Calculated properties

Sr2PdAuN [P4/mmm], fixed Sr2PdCuN cell by GGA-PBEsol -> mean nearest-neighbour distance 2.419 angstrom, mean bond length between the Au site and its 2 nearest neighbours 1.829 angstrom
MgHfIr2 [Fm-3m] by DFT-LDA -> mean atomic volume 15.4 Å^3/atom
Co2WAl [P4/mmm] by LDA (VWN) -> density of states within about 0.2 eV of the Fermi energy 0.473 states/eV per atom, mean Fermi velocity ⟨vF⟩ 3.808 10⁵ m/s
Mg3Hf3Ir3In2Ga [Imm2] by vdW-DF3-opt1 (remark: doubtful: it includes the strain energy of another functional's geometry) -> ΔH_mix relative to MgHfIrIn (F-43m) and MgHfIrGa (F-43m) 1.519 meV atom⁻¹
MgTe [R-3m], -2% uniaxial strain along [11-20] by rev-vdW-DF2 -> computed band-gap energy 2.03 eV [lab value: unstrained MgTe (F-43m): band gap = 3.6 eV]
ordered Mo0.5W0.5Se2 [P-6m2] by RPA@PBEsol (remark: doubtful: it includes the strain energy of another functional's geometry) -> E_form -0.70 eV/atom
ordered Sn0.5Ge1.5C [P3m1], biaxial ε∥ = -0.8%, (0001) plane by GGA-PBEsol -> minimum optical phonon frequency ω_min at the Γ point (imaginary modes negative) 65.93 cm^-1
BeCdSe2 [I-42d] by GGA-PBEsol -> one-third of the trace of the high-frequency dielectric tensor 6.986, directionally averaged long-wavelength refractive index 2.643, birefringence Δn (ne − no) -0.102
LaYO4 [P1] by GGA-PBEsol -> CBM effective mass 0.69 m0
ordered NI0.75Br0.25Cl [P-1] by HSE06+D3(BJ) -> computed band-gap energy 2.52 eV
titanium triselenide [Cmcm], fixed TiS3 cell by rVV10 -> computed band-gap energy 0.00 eV
SrRhZn [P4/nmm] by rMS-RPBEl -> density of states within about 0.2 eV of the Fermi energy 0.499 states/eV per atom
YLaAl2Si2 [P-3m1] by LAK -> E_form -0.65 eV/atom
SrAl2PtPb [I4mm] by r²SCAN -> E_form -0.73 eV/atom
KLu2FeSe6 [R-3] by r²SCAN -> density of states within about 0.2 eV of the Fermi energy 0.589 states/eV per atom, spin polarization ratio near the Fermi energy 45.76 %, largest local spin magnetic moment μ_spin 3.479 μB
SrGeF [R-3m] by r²SCAN (remark: without LO-TO splitting) -> highest-frequency Γ mode without LO–TO splitting 281 cm^-1
SrPd2GaP [I4mm] by PET-OMAD-S (machine-learned potential) (remark: without LO-TO splitting) -> highest-frequency Γ mode without LO–TO splitting 271 cm^-1
AgTlSe [Pnma] by r²SCAN -> isotropic shear modulus μ (Hill approximation) 13.10 GPa, Young's modulus (Voigt–Reuss–Hill average) 35.84 GPa, νH 0.368, speed of sound (longitudinal, polycrystalline) 2.679 km/s, vt (polycrystal) 1.224 km/s
Ag2CdGeS4 [I-42m] by HSE -> mean atomic volume 23.3 Å^3/atom
TaRhPt [Imm2] by PET-OMAD-S (machine-learned potential) -> E_form -0.62 eV/atom
CaHfNbIr2 [I-4m2] by r2SCAN-L -> E_form -0.68 eV/atom
ScSO [Cmce] by GGA-PBEsol -> mean atomic volume 13.7 Å^3/atom
Mn3Ge [Fm-3m] by r2SCAN+rVV10 -> E_form 0.02 eV/atom
ordered SnGe0.5Si0.5O3 [R3] by vdW-DF-cx -> computed band-gap energy 1.94 eV
PbSi3CGe3 [Amm2] by r²SCAN (remark: without LO-TO splitting) -> highest-frequency Γ mode without LO–TO splitting 605 cm^-1
ordered Hf0.5Zr0.5GeO4 [Cm] by GGA-PBEsol -> B0 183 GPa
In2SnSTe2 [P3m1] by HSE -> E_form -0.32 eV/atom
rhombohedral perovskite potassium niobate by PET-OMAD-S+D3(BJ) (machine-learned potential) -> mean atomic volume 12.6 Å^3/atom [lab value: KNbO3 (P4mm): volume = 12.98 Å³/atom (diffraction)]
ordered CaIn1.5Ga0.5Te4 [Pm], under biaxial strain of +3.6% in the (010) plane, other dimensions fixed by evGW0@r2SCAN -> computed band-gap energy 1.91 eV
ordered Mg0.5Cd0.25Zn0.25O [R-3m], uniaxially strained by +2% along [0001] by GGA-PBEsol -> computed band-gap energy 1.66 eV
Hg5S4Se [R3m] by r²SCAN -> minimum optical phonon frequency ω_min at the Γ point (imaginary modes negative) 16.14 cm^-1
AuTe2S [Cm] by r²SCAN -> density of states within about 0.2 eV of the Fermi energy 0.308 states/eV per atom, mean Fermi velocity ⟨vF⟩ 6.466 10⁵ m/s, orientationally averaged unscreened plasma frequency 3.817 eV, mean ρ0 × λ over crystal directions 25.15 10⁻¹⁶ Ω m²